formula; space group; system; measured; theory; average volume per atom [A^3/atom]
SnGe; P3m1; -; -; GFN1-xTB (tight binding); 28.6
CaSnO3; No. 74; -; CaSnO3 (Pm-3m): volume = 10.97 Å³/atom (diffraction); r²SCAN; 12.6
Mg3V2O8; Cmce; -; -; GAM; 11.5
Ba4Pt; No. 221; -; -; WC; 48.8
CsTaO3; No. 65; -; -; SevenNet-l3i5 (machine-learned potential); 15.2
YScAlN3; No. 156; uniaxial [1-100] strain of +1.6%; -; rev-vdW-DF2; 11.5
Au4AgIn; C2/m; -; -; HSE; 18.2
Mg2SiSeS3; No. 1; -; -; HSE; 23.2
tetragonal rutile SnO2; -; biaxially strained by -0.75% in the (100) plane; unstrained SnO2 (P42/mnm): volume = 11.97 Å³/atom (diffraction); vdW-DF-C09; 12.6
1T-HfS2; P-3m1; at 4 GPa; -; PET-OMAD-S+D3(BJ) (machine-learned potential); 18.9
CuBaF3; Pm-3m; -; -; GGA-PBEsol; 14.7
TiW3B4; Pmm2; -; -; r²SCAN; 10.3
Sr3InO; No. 221; -; -; vdW-DF3-opt2; 27.4
CuAlSe2; No. 156; -; CuAlSe2 (I-42d): volume = 21.54 Å³/atom (diffraction); LDA; 21.0
B2NP; Pmn21; at 9 GPa; -; PET-OMat-S (machine-learned potential); 8.3
PtAu5; No. 12; -; -; PET-MAD-S 1.6 (machine-learned potential); 17.3
GeBi2Te4; No. 166; -; volume = 29.61 Å³/atom (diffraction); LDA; 31.0
Ga2Al5P4Sb3; No. 160; biaxially strained by +1.5% in the (11-20) plane; -; r²SCAN; 24.5
TiTa2W5; No. 139; -; -; PET-OMat-S (machine-learned potential); 16.6
Cs2WO2S2; No. 15; biaxially strained by -2.25% in the (001) plane; -; GGA-PBEsol; 27.6
Ti4Ru; No. 87; -; -; HSE; 16.0
In2Al3P2Sb3; No. 160; at a pressure of 0.5 GPa; -; r²SCAN; 27.6
LiO2Cl; Cmcm; at 2 GPa; LiO2Cl (P42/ncm) at ambient pressure: volume = 14.35 Å³/atom (293 K, diffraction); HSE06+D3; 12.8
MgTi2C; No. 166; -; -; r²SCAN; 15.4